crystal & symmetry & system & method & remark & effective mass of electrons [m0] & expt. \\
\hline
lead selenide PbSe & - & nanosheet, biaxial strain ε$_∥$ = +2.4% & DFT (r2SCAN) & - & 0.15 & - \\
double perovskite NbYBa$_2$O$_6$ & - & -1.5% [111] uniaxial strain & DFT (PBEsol) & - & 0.64 & - \\
BaPbHfZrO6 & Pmmm & - & DFT (r2SCAN) & doubtful & 0.67 & - \\
Hf$_2$N$_2$O & C2/c, monoclinic & (001) plane strained biaxially by -3% & DFT (PBEsol) & - & 0.66 & - \\
monoclinic Sn4SSeTe2 & Pm & - & DFT-LDA & doubtful & 0.21 & - \\
CdZnSe2 & P3m1 & - & DFT (PBE) & - & 0.07 & - \\
HfZr2TiO8 & C2/m & - & DFT (PBEsol) & - & 1.07 & - \\
beryllium zinc fluoride Be$_2$ZnF$_6$ & C222, orthorhombic & (001) plane strained biaxially by +2.4% & TPSS & - & 0.80 & - \\
cesium barium iodide CsBaI$_3$ & Pnma, orthorhombic & - & DFT (PBEsol) & - & 0.94 & - \\
tausonite (TiSrO$_3$) & - & uniaxial ε_[110] = +2%, ε$_⊥$ = 0 & r²SCAN+rVV10 & - & 0.60 & TiSrO3 (Pm-3m): electron mass 1.8 mₑ (roughly, a density-of-states mass, at light doping, below 9 K, from the electronic specific heat, on Nb-doped single crystals) \\
Y2TaNbO8 & C2 & - & DFT (r2SCAN) & - & 3.53 & - \\
Al$_2$Ga$_2$PAs$_3$ & Cm, monoclinic & -1% [100] uniaxial strain & DFT (PBE) & - & 0.10 & - \\
GeSi$_2$ & P$\bar{3}$m1, trigonal & (0001) plane strained biaxially by -1% & GFN1-xTB (tight binding) & - & 0.33 & - \\
Ta2O5 & Pbam & +3.6% shear strain between [100] and [010] & mBJ & - & 0.82 & - \\
InYAlN3 & P21 & - & DFT (PBE) & - & 0.39 & - \\
lanthanum yttrium oxide La$_3$YO$_6$ & P3m1, trigonal & (0001) plane strained biaxially by +0.5% & DFT (PBE) & doubtful & 1.28 & - \\